* hexagonal TiWCP (P-6m2), [0001] axis strained uniaxially by +0.5%: PBE lattice parameter a 3.182 Å, c lattice constant 11.48 Å, density ρ 9.061 g/cm^3, mean nearest-neighbour distance 2.252 Å, min. C–1NN distance 2.159 Å, largest C–ligand distance in the first coordination shell 2.167 Å
* rhombohedral ScGaO3 (R3c), (0001) plane strained biaxially by -1%: PBE lattice parameter a 5.177 Å, c lattice constant 14.08 Å, density ρ 4.960 g/cm^3, mean nearest-neighbour distance 1.970 Å, min. Sc–1NN distance 2.068 Å, largest Sc–ligand distance in the first coordination shell 2.180 Å
* TaMoSn2S8 (Pmm2), +1% biaxial strain in the (010) plane: r2SCAN+D3(BJ) lattice parameter a 3.456 Å, b-axis length 11.98 Å, c lattice constant 6.221 Å, density ρ 4.967 g/cm^3, mean nearest-neighbour distance 2.477 Å, min. Ta–1NN distance 2.469 Å
* tetragonal ordered Mg0.5Zn0.5Te (P-4m2): PBE lattice parameter a 4.472 Å, c lattice constant 6.392 Å, density ρ 4.480 g/cm^3, mean nearest-neighbour distance 2.724 Å, min. Mg–1NN distance 2.801 Å, largest Mg–ligand distance in the first coordination shell 2.801 Å
* monoclinic K2Ni2Nb4O13 (C2/m): PBE+U lattice parameter a 15.90 Å, b-axis length 3.958 Å, c lattice constant 9.610 Å, β angle of the conventional unit cell 99.50 deg
* orthorhombic Hf3SnO8 (Amm2), (001) plane strained biaxially by +2.4%: LDA lattice parameter a 3.600 Å, b-axis length 7.273 Å, c lattice constant 10.19 Å, density ρ 9.736 g/cm^3, mean nearest-neighbour distance 2.056 Å, min. Sn–1NN distance 2.052 Å
* orthorhombic Ca3Zn4As4 (Immm), under 10 GPa pressure: PBEsol lattice parameter a 3.837 Å, b-axis length 7.861 Å, c lattice constant 12.88 Å, density ρ 5.826 g/cm^3, mean nearest-neighbour distance 2.559 Å, min. As–1NN distance 2.408 Å
* monoclinic Bi4SSeTe4 (C2/m), under 4 GPa pressure: PBE+D3(BJ) lattice parameter a 19.19 Å, b-axis length 4.180 Å, c lattice constant 7.237 Å, density ρ 8.403 g/cm^3, mean nearest-neighbour distance 2.977 Å, min. S–1NN distance 2.950 Å
* tetragonal ordered Hf0.25Ti0.75O2 (P-4m2): PBEsol lattice parameter a 3.827 Å, c lattice constant 9.793 Å, density ρ 5.212 g/cm^3, mean nearest-neighbour distance 1.961 Å, min. Hf–1NN distance 1.998 Å, largest Hf–ligand distance in the first coordination shell 2.152 Å
* rhombohedral Mg2TiSiO6 (R3): r2SCAN lattice parameter a 4.915 Å, c lattice constant 13.55 Å, density ρ 3.876 g/cm^3, mean nearest-neighbour distance 1.854 Å
* layered lithium nickel oxide (R-3m), (0001) plane strained biaxially by +1.2%: PBEsol lattice parameter a 2.892 Å, c lattice constant 13.87 Å, density ρ 4.840 g/cm^3, mean nearest-neighbour distance 1.994 Å, min. Ni–1NN distance 1.954 Å, largest Ni–ligand distance in the first coordination shell 1.954 Å; vs measured: unstrained LiNiO2 (R-3m): density = 4.8 g/cm³; unstrained LiNiO2 (rhombohedral, R-3m): a = 2.88, c = 14.2 Å (hexagonal axes)
* GeSb2Se2Te2, two-dimensional structure: PBEsol lattice parameter a 4.061 Å, mean nearest-neighbour distance 2.839 Å, thickness between the outermost atoms 10.73 Å
* trigonal SnMoSe4 (P-3m1), under 3 GPa pressure: PBE+D3(BJ) lattice parameter a 3.464 Å, c lattice constant 24.08 Å, density ρ 7.042 g/cm^3, mean nearest-neighbour distance 2.629 Å, min. Mo–1NN distance 2.562 Å, largest Mo–ligand distance in the first coordination shell 2.565 Å
* ilmenite (TiFeO3): PBEsol lattice parameter a 5.024 Å, c lattice constant 13.87 Å, density ρ 4.987 g/cm^3, mean nearest-neighbour distance 1.922 Å, smallest separation between any iron atom and another atom 2.024 Å; vs measured: a = 5.093, c = 14.055 Å (ilmenite, 298 K, X-ray diffraction), density = 4.75 g/cm³ (298 K)
* orthorhombic Ba2Fe4P3Br3 (Amm2): PBEsol lattice parameter a 5.175 Å, b-axis length 7.702 Å, c lattice constant 13.30 Å, density ρ 5.206 g/cm^3, mean nearest-neighbour distance 2.463 Å, min. P–1NN distance 2.225 Å
* orthorhombic CoVO4 (Cmmm), (100) plane strained biaxially by +1%: PBE lattice parameter a 6.210 Å, b-axis length 6.382 Å, c lattice constant 2.867 Å, density ρ 5.082 g/cm^3, mean nearest-neighbour distance 1.891 Å, min. O–1NN distance 1.878 Å
* rhombohedral ordered In0.5Ga0.5S (R3m): PBE+D3(BJ) lattice parameter a 3.724 Å, c lattice constant 23.70 Å, density ρ 4.353 g/cm^3, mean nearest-neighbour distance 2.442 Å
* trigonal GeSi5C6 (P3m1), [11-20] axis strained uniaxially by -3%: PBEsol lattice parameter a 3.095 Å, c lattice constant 15.28 Å, density ρ 3.809 g/cm^3, mean nearest-neighbour distance 1.876 Å, min. C–1NN distance 1.870 Å, largest C–ligand distance in the first coordination shell 1.979 Å
* orthorhombic VAsBr (Cmmm): PBEsol lattice parameter a 8.578 Å, b-axis length 8.954 Å, c lattice constant 3.236 Å, density ρ 5.498 g/cm^3, mean nearest-neighbour distance 2.441 Å, min. Br–1NN distance 2.469 Å
* Cu2SnS3 (Cc), +0.8% biaxial strain in the (100) plane: PBEsol lattice parameter a 6.567 Å, b-axis length 11.51 Å, c lattice constant 6.673 Å, density ρ 4.792 g/cm^3, mean nearest-neighbour distance 2.303 Å, min. Sn–1NN distance 2.420 Å; vs measured: Cu2SnS3 (Cc): a = 6.65, b = 11.53, c = 6.66 Å (powder, on the paper's own axes); unstrained Cu2SnS3 (monoclinic, Cc): density = 4.708 g/cm³ (X-ray density)
* orthorhombic CrVO4 (chromium vanadate) (Cmmm), initial space group Cmmm: PBE lattice parameter a 6.359 Å, b-axis length 6.430 Å, c lattice constant 2.880 Å, density ρ 4.708 g/cm^3, mean nearest-neighbour distance 1.915 Å, smallest separation between any chromium atom and another atom 1.919 Å
* WMoO6 (Cmm2), started as Cmm2 (form 1): PBEsol lattice parameter a 10.72 Å, b-axis length 10.74 Å, c lattice constant 3.882 Å, density ρ 5.587 g/cm^3, mean nearest-neighbour distance 1.782 Å, smallest separation between any tungsten atom and another atom 1.796 Å
* rhombohedral ordered Ga0.5Al0.5Sb (R3m): PBEsol lattice parameter a 4.337 Å, c lattice constant 21.25 Å, density ρ 4.897 g/cm^3, mean nearest-neighbour distance 2.652 Å
* SnSiGe2 (P3m1), +1.5% biaxial strain in the (0001) plane: PBEsol lattice parameter a 4.162 Å, c lattice constant 20.27 Å, density ρ 4.785 g/cm^3, mean nearest-neighbour distance 2.491 Å, min. Sn–1NN distance 2.592 Å, largest Sn–ligand distance in the first coordination shell 2.657 Å